Calculated properties

Within DFT-PBE, BaPbSn2O6 (space group I-42m) (-3% biaxial strain in the (001) plane) is found to have a volume of 13.9 Å³/atom.
Sc₂TeSe (space group P3m1) (under uniaxial strain of -0.75% in the [11̄00] direction) was studied in PBE+D3(BJ), where its volume equals 23.8 Å³/atom.
LaAg3Si2 (space group P6/mmm) was studied in DFT-PBEsol, where its volume equals 19.0 Å³/atom.
In the lab, K2AgF4 (Cmce) shows a volume of 17.95 Å³/atom (200 K, diffraction). K2AgF4 (space group I4/mmm) was studied in PET-MAD-S 1.6 (machine-learned potential), where its volume equals 17.5 Å³/atom.
Experimentally, TiN (Fm-3m) has a volume of 9.49 Å³/atom (diffraction). rock-salt titanium mononitride was studied in optB88-vdW, where its volume equals 9.6 Å³/atom.
BeCdSeTe (space group P3m1) was studied in PET-OMAD-S (machine-learned potential), where its volume equals 24.9 Å³/atom.
Within rev-vdW-DF2, SbNbCl₄I₄ (space group Imm2) is found to have a volume of 33.0 Å³/atom.
When CuAl (C2/m) is measured, the volume is 14.03 Å³/atom (diffraction). Within DFT (r2SCAN), CuAl (space group P4/mmm) (remark: doubtful: it relaxed to a cell whose proportions differ from the given one's by over 8%) is found to have a volume of 13.0 Å³/atom.